Calculated properties

## AuNa3K2O4 (space group C2/m, monoclinic)
HSE06 results
calculated electronic band gap: 3.32 eV

## CuLiP2O6 (space group C2/c, monoclinic)
HSE06 results
calculated electronic band gap: 4.23 eV

## Ga3Eu2Si (space group P6/mmm, hexagonal)
r2SCAN results
calculated electronic band gap: 0.00 eV

## Lu2O2IBr (space group P21/m)
HSEsol results
calculated electronic band gap: 4.33 eV

## SnBaH3 (space group C2/m, monoclinic)
HSE06 results
calculated electronic band gap: 0.97 eV

## BiKF4 (space group P21, monoclinic)
DD-r2SCANH with spin-orbit coupling results
calculated electronic band gap: 7.67 eV

## ordered K0.5Li0.5MgAs (space group P4/nmm, tetragonal)
HSE06 results
calculated electronic band gap: 2.22 eV

## SrTiWO6 (space group F-43m)
HSE06 results
calculated electronic band gap: 2.54 eV

## SnP2S6 (space group R3, rhombohedral)
HSE06 results
calculated electronic band gap: 2.03 eV
experiment: band gap 2.3 eV (layered rhombohedral R3, single crystal, UV-Vis-NIR transmission)

## ZrK2SiO5 (space group Pnma, orthorhombic)
evGW0 results
calculated electronic band gap: 6.85 eV

## PdCs2C2 (space group P-3m1, trigonal)
HSE06 results
calculated electronic band gap: 2.58 eV

## Ca2(CN2)Te (space group P2/m)
HSE06 results
calculated electronic band gap: 2.04 eV

## Zr3Sc3Li7S13 (space group P3m1, trigonal)
r2SCAN results
calculated electronic band gap: 0.00 eV

## Co3TiO5 (space group C2)
r2SCAN+U results
calculated electronic band gap: 1.91 eV

## ZrCu2Tl2Te4 (space group P42/mcm, tetragonal)
r2SCAN results
calculated electronic band gap: 0.58 eV

## CaFeO3H (space group P-3m1, trigonal)
r2SCAN+rVV10 results
calculated electronic band gap: 1.12 eV